Crystal  Symmetry  Method  Theoretical band gap [eV]  lab value
cadmium zirconate (CdZrO3)  R3c, rhombohedral  PBE  2.50  -
SnSSe  P-3m1, trigonal  GW (G0W0@PBE)  1.24  SnSSe (alloy, P-3m1): band gap 1.59 eV (nanostructure, diffuse reflectance)
cubic Ba2BiTaO6  Fm-3m, cubic  HSE06@PBE  3.86  Ba2BiTaO6 (R-3): band gap 3.2 eV (film, 40 nm, optical absorption)
ordered Mg0.5Zn0.5O  R-3m, rhombohedral  vdW-DF-cx  2.59  Mg0.5Zn0.5O (alloy, P63mc): band gap 4.5 eV (film)